Calculated properties

Calculations on monoclinic InSeS in P21/c, No. 14 with DFT-HSE06 yield a computed minimum direct band gap of 2.41 eV.
With DFT-r2SCAN, we obtain for stillwellite-type calcium borophosphate a volumetric mass density of 3.16 g/cm³, a signed distance to the hull of all other phases (positive above) of -7 meV per atom and a cohesion energy of 6.10 eV/atom. Experiment gives CaBPO5 (P3121) a density of 3.15 g/cm³ (trigonal, X-ray density).
Calculations on orthorhombic lead dioxide (PbO2) in Pbcn, No. 60 with DFT-r2SCAN yield a formation energy from the elements of -1.0 eV/atom. As measured, PbO2 (tetragonal, P42/mnm) has a formation enthalpy of -277.4 kJ/mol (298 K).
Calculations on BaHgSe2 in I4/mcm with r²SCAN+rVV10 yield an atomic volume of 32 A^3/atom. As measured, BaHgSe2 (Pmc21) has a volume of 30.76 Å³/atom (153 K, diffraction).
Calculations on hexagonal KLa3Te4 in P63/mmc, No. 194 with r²SCAN+rVV10 yield a magnetic moment of 0.0 μ_B/atom.
Calculations on monoclinic AlRuO4 in P21/c, No. 14 with DFT-r2SCAN yield a shear modulus of 116 GPa and a Young modulus of 300 GPa.
With r²SCAN+rVV10, we obtain for KNaBiS2 in Pc a volumetric mass density of 3.86 g/cm³, a signed distance to the hull of all other phases (positive above) of 92 meV per atom and a cohesion energy of 3.09 eV/atom.
With DFT-PBEsol, we obtain for the (10-12) surface of W2Co3Ge in P63/mmc (no spin) a surface energy per unit area of 3.0 J/m^2.
Calculations on rhombohedral Zr3Ge2C2 in R-3m, No. 166 with DFT-PBEsol yield an atomic volume of 16 A^3/atom.
With r²SCAN+U, we obtain for rhombohedral Li3Mn2Al3O8 in R-3m, No. 166 a magnetic moment of 0.0 μ_B/atom.
With DFT-r2SCAN, we obtain for tetragonal LiSr2IrO6 in I4/m, No. 87 (remark: the magnetic order is undecided) a magnetic moment of 0.0 μ_B/atom.
Calculations on H_i in orthorhombic LiMn4(PO4)3 in Pnma, No. 62 with r²SCAN+U yield a binding energy (BE) of one additional H atom of -1.77 eV, an effective volume of one added hydrogen atom of 2.1 Å^3 and a change in the cell's net magnetic moment due to a single hydrogen interstitial of 1 μ_B.
Calculations on the monoclinic Bi6MoO9Cl6 (001) surface in P21/m, No. 11 with r²SCAN+rVV10 yield a CBM depth below vacuum (semi-local functional) of 6.99 eV and a semi-local DFT ionization potential (IP) of 7.74 eV.
Calculations on orthorhombic Na2Ba(O2)(SO4) in Cmc21, No. 36 with r²SCAN+rVV10 yield a shear modulus of 15 GPa and a Young modulus of 39 GPa.
Calculations on orthorhombic rubidium metasilicate (Rb2SiO3) in Cmcm, No. 63 with DFT-HSE06 yield a computed E_gap of 5.2 eV.
Calculations on monoclinic palladium dioxide (PdO2) in C2/m, No. 12 with DFT-HSE06 yield a computed E_gap of 2.3 eV.
Calculations on the (001) surface of BiZr8Te15 in Pm (slab: large) with DFT-r2SCAN yield a hydrogen adsorption energy calculated with the r²SCAN functional of -0.16 eV, a nitrogen adsorption energy calculated with the r²SCAN functional of -1.38 eV and an E_ads(H) − E_ads(N) (r2SCAN) of 1.22 eV.
Calculations on trigonal MgHf12N6S12 in P-31m, No. 162 with DFT-r2SCAN yield a formation energy from the elements of -1.8 eV/atom.
Calculations on the monoclinic Pb2PtHfSn2O12 (011) surface in P2/c, No. 13 with DFT-r2SCAN yield a surface energy per unit area of 1.3 J/m^2.
With DFT-r2SCAN, we obtain for orthorhombic MgSi2O5 in Pbcn, No. 60 a signed distance to the hull of all other phases (positive above) of 119 meV per atom.
With DFT-r2SCAN, we obtain for the cubic PaPtAl (331) surface in F-43m, No. 216 a surface energy per unit area of 1.5 J/m^2.
Calculations on triclinic Hf26O49Se3 in P1, No. 1 with DFT-HSE06 yield a computed minimum direct band gap of 3.54 eV.
With r²SCAN+rVV10, we obtain for Cu2HgSnSeS3 in Cm a formation energy from the elements of -0.4 eV/atom.
Calculations on trigonal antimony selenobromide (SbSeBr) in P-3m1, No. 164 with r²SCAN+D4 yield a volumetric mass density of 5.13 g/cm³ and a signed distance to the hull of all other phases (positive above) of 45 meV per atom. In experiments on SbSeBr (Pnma), the density is 5.57 g/cm³ (298 K, X-ray).